Computed values

Formula  Functional  Bulk modulus [GPa]  experimental value
B1 lithium bromide  DFT-PBEsol  29  bulk modulus = 23 GPa (298 K)
olivine-type beryllium aluminum oxide  LAK  236  bulk modulus = 240 GPa (single crystal, aggregate average of measured single-crystal elastic constants)